Calculations on LiSc2BiO6 [R3] with MACE-MPA-0+D3(BJ) (machine-learned potential) yield a stiffness matrix element C44 of 52.90 GPa, a Poisson's ratio (Hill) of 0.292, a vL (polycrystal) of 5.899 km s⁻¹, a polycrystalline transverse sound velocity of 3.198 km s⁻¹ and a Debye temperature (elastic) of 460.3 K.
Calculations on ordered Sn0.5Si0.5S2 [I-4] with LDA yield a CBM effective mass of 0.34 mₑ.
Calculations on AgBSe2 [C2/c] with PBEsol0 yield a computed VBM–CBM gap of 2.87 eV.
With r2SCAN, we obtain for CaPdO3 [Cmcm] (remark: doubtful) an ε(0) of 14.9.
With r2SCAN, we obtain for hcp metallic silver [P6_3/mmc] ((11-20) plane strained biaxially by +2%) a D_calc of 10.11 g cm⁻³, a ⟨dNN⟩ of 2.842 Å, a minimum first-shell coordination distance d_min of Ag of 2.842 Å, a distance from Ag to its farthest first-shell neighbor of 2.967 Å and a perpendicular strain ε⊥ along the (11-20) normal of -1.523 %. In the lab, unstrained Ag (cubic close-packed, Fm-3m) shows a density of 10.5 g/cm³.
Calculations on Mg3NbN3 [Cmcm] with LDA+SOC yield a computed VBM–CBM gap of 0.00 eV.
With PBEsol, we obtain for SrPb4SeS4 [Imm2] (remark: doubtful) an ε(0) of 88.0.
Calculations on L10 FePt [P4/mmm] (+2% uniaxial strain along [100]) with r2SCAN+rVV10 yield a mean atomic volume of 13.9 Å³/atom. Measurements on unstrained FePt (P4/mmm) find a volume of 13.70 Å³/atom (diffraction).
With RPA@r2SCAN, we obtain for Li2CuRh3S6 [R-3] a formation enthalpy of -0.81 eV per atom.
With r2SCAN, we obtain for tetragonal BaO2 [I4/mmm] an ε(0) of 14.0. Experimentally, it has a static permittivity of 10.7 (C11, at 2 MHz).
Calculations on PbO [Pnma] with rVV10 yield a computed VBM–CBM gap of 1.61 eV. Experiment gives PbO (tetragonal alpha-PbO (litharge), P4/nmm) a band gap of 1.8 eV (single crystal, reflectivity).
Calculations on AgAuZnGeTe4 [I-4] with r2SCAN yield a computed VBM–CBM gap of 0.00 eV.
With N12, we obtain for TiCu4Al3 [P4/mmm] a density of electronic states g(E) within roughly 0.2 eV on either side of the Fermi level of 0.371 states/eV per atom.
Calculations on Ba5CaSi2O2 [Imm2] with PBEsol (remark: doubtful: the cell and its end members may not have kept one structure) yield an energy of mixing ΔE_mix (reference states: Ca3SiO and Ba3SiO, both in space group Imma) of 31.30 meV per atom.
Calculations on ordered CdTe0.25Se0.75 [P-43m] with PBEsol yield a mean atomic volume of 29.7 Å³/atom.
Calculations on LiRuSb2O6 [R3] with rVV10 yield a mean atomic volume of 12.6 Å³/atom.
Calculations on V6RhGa [Pm-3] with PBEsol yield a lowest optical phonon frequency at Γ (imaginary shown as negative) of 148.4 cm⁻¹, an electron-phonon coupling strength λ of 0.971 and a 300 K electron mean free path of 1.522 nm.
With r2SCAN, we obtain for LaSO3Cl [P2_1/m] a mean atomic volume of 22.7 Å³/atom.
Calculations on Sr3MgAg2 [P4/mmm] with r2SCAN yield a D_calc of 4.353 g cm⁻³, a ⟨dNN⟩ of 3.417 Å, a cell parameter a of 3.907 Å, a c-axis length of 12.57 Å and a first-shell ⟨d⟩ at the Sr site of 3.599 Å.
With optB86b-vdW, we obtain for PtNi [R-3m] ((11-20) plane strained biaxially by -0.5%) a density of electronic states g(E) within roughly 0.2 eV on either side of the Fermi level of 1.497 states/eV per atom, a mean magnitude of the group velocity on the Fermi surface of 3.246 10⁵ m/s, a spin polarization P close to the Fermi level of -62.30 % and a largest single-site spin moment (m_max) of 0.746 μB. As measured, unstrained Ni0.5Pt0.5 (alloy, Fm-3m) has an ordered moment of 0.28 μB (for Ni, magnetic diffuse neutron scattering).
With HISS, we obtain for TaVCu6Zn4 [I4/mmm] (+3.6% shear deformation between [110] and [001]) (remark: doubtful: it relaxed to a cell whose proportions differ from the given one's by over 8%) a density of electronic states g(E) within roughly 0.4 eV on either side of the Fermi level of 0.315 states/eV per atom, an energy difference ΔE with respect to the unstrained lattice of 5.642 meV per atom and a τ of 3.854 GPa.
With SevenNet-0 (machine-learned potential), we obtain for LaMgAsO [P4/nmm] a formation enthalpy of -2.04 eV per atom.
With TASK, we obtain for ZnCdSn2O6 [R3] a CBM effective mass of 0.24 mₑ.
Calculations on ZnRhF6 [R-3] with r2SCAN yield a D_calc of 4.794 g cm⁻³, a ⟨dNN⟩ of 1.931 Å, a cell parameter a of 4.979 Å, a c-axis length of 13.66 Å and a ⟨dNN⟩ (Zn site, 6-fold coordination) of 2.015 Å.
With HSE06, we obtain for Sr2LuFeO6 [Fm-3m] (remark: not the ground state) a formation enthalpy of -2.47 eV per atom.
With r2SCAN+D3(BJ)-ATM, we obtain for ScLiO2 [P63/mmc] a formation enthalpy of -3.10 eV per atom.
With PBEsol, we obtain for Al3P2Sb [P3m1] (-2.4% [11-20] uniaxial strain) an energy difference ΔE with respect to the unstrained lattice of 4.344 meV per atom and a longitudinal stress in uniaxial tension (+) or compression (−) of -2.080 GPa.
With LDA, we obtain for Hf2MnRh [P4/mmm] a density of electronic states g(E) within roughly 0.2 eV on either side of the Fermi level of 0.322 states/eV per atom and a mean magnitude of the group velocity on the Fermi surface of 3.780 10⁵ m/s.
Calculations on ordered Ge0.1Si0.9 [R3m] with r2SCAN yield a lowest optical phonon frequency at Γ (imaginary shown as negative) of 74.73 cm⁻¹, a Tr(κL)/3 at room temperature of 76.57 W/(m·K), a κL (⊥ c, 300 K) of 91.12 W/(m·K), a lattice thermal conductivity κL along c at room temperature of 47.47 W/(m·K) and an average lattice thermal conductivity of the isotopically pure crystal at room temperature of 84.45 W/(m·K). In the lab, Ge0.1Si0.9 (alloy, Fd-3m) shows a thermal conductivity of 10 W/(m K) (323 K, approximate value, thin film).
Calculations on TaAgAl [I4mm] with PBEsol yield a Debye temperature (elastic) of 303.9 K.
With HSEsol, we obtain for In3Se2S2 [C2/m] a computed VBM–CBM gap of 0.00 eV.
With optB86b-vdW, we obtain for KNO3 [R3m] (remark: doubtful: it relaxed to a cell whose proportions differ from the given one's by over 8%) a computed minimum vertical band gap of 2.958 eV.